Calculated properties

C28Cl14O6 (space group P21/c, no. 14) / rVV10 / density: 2.028 g/cm³ / mean distance to the nearest neighbour: 1.465 Å / lattice constant a: 7.202 Å / lattice constant b: 9.332 Å / lattice constant c: 23.10 Å / β of the conventional cell: 101.6 °
CoNi3Ti4 (space group P-1, no. 2), P-1-ordered, unlike-pair fraction 50% / r2SCAN / density: 6.633 g/cm³ / mean distance to the nearest neighbour: 2.493 Å / lattice constant a: 5.714 Å / lattice constant b: 6.229 Å / lattice constant c: 6.230 Å
BaCuInS3 (space group Cmcm, no. 63) / r2SCAN / density: 5.136 g/cm³ / mean distance to the nearest neighbour: 2.530 Å / lattice constant a: 3.962 Å / lattice constant b: 13.20 Å / lattice constant c: 10.19 Å / mean distance from the In site to its 6 nearest neighbours: 2.670 Å
CGa2Hf6 (space group P4/mmm, no. 123) / r2SCAN / density: 12.19 g/cm³ / mean distance to the nearest neighbour: 2.582 Å / lattice constant a: 4.413 Å / lattice constant c: 8.551 Å / mean distance from the Hf site to its first shell of neighbours: 2.893 Å
Cu2Ge (space group P-62m, no. 189) / r2SCAN / density: 7.978 g/cm³ / mean distance to the nearest neighbour: 2.449 Å / lattice constant a: 6.102 Å / lattice constant c: 3.868 Å / shortest distance from Cu to another atom: 2.365 Å
Hf3Zr2TiAu6 (space group Cmm2) / r2SCAN / density: 14.10 g/cm³ / mean distance to the nearest neighbour: 2.819 Å / lattice constant a: 4.927 Å / lattice constant b: 14.80 Å / lattice constant c: 6.291 Å / mean distance from the Au site to its 14 nearest neighbours: 3.100 Å
Cu4CoAl5 (space group P4/mmm) / PBEsol / density: 5.925 g/cm³ / mean distance to the nearest neighbour: 2.520 Å / lattice constant a: 2.926 Å / lattice constant c: 14.66 Å / mean distance from the Cu site to its first shell of neighbours: 2.656 Å
Te3Zr (space group P21/m, no. 11) / rev-vdW-DF2 / density: 6.778 g/cm³ / mean distance to the nearest neighbour: 2.927 Å / lattice constant a: 5.933 Å / lattice constant b: 3.887 Å / lattice constant c: 10.16 Å / β of the conventional cell: 97.70 ° [measured: density 6970 kg/m³, or 6.97 g/cm³, a = 5.89, b = 3.93, c = 10.09 Å (monoclinic Te3Zr chain structure, on the paper's own axes)]